{"formula": "ordered Hf0.5Zr0.5S1.5Se0.5", "sg": "C2/m", "case": "free-standing 2D crystal, 1-layer slab", "xc": "HSE06+D3", "ionization potential [eV]": 6.7}
{"formula": "BaHAt", "sg": "P4/nmm", "case": "(100) surface plane, slab thickness = 14.2 Å", "xc": "HSEsol", "ionization potential [eV]": 5.0}
{"formula": "ZrSn3Se8", "sg": "P2/m", "case": "free-standing 2D crystal, 2-layer-thick film", "xc": "r2SCAN+D3(BJ)-ATM", "ionization potential [eV]": 6.4}
{"formula": "ZrS2", "sg": "P2_1/m", "case": "(100) surface plane, slab thickness = 9.6 Å", "xc": "r2SCAN+rVV10", "ionization potential [eV]": 6.3, "expt.": "ZrS2 (P-3m1): ionisation energy = 6.9 eV (single crystal, (001) face, photoemission threshold)"}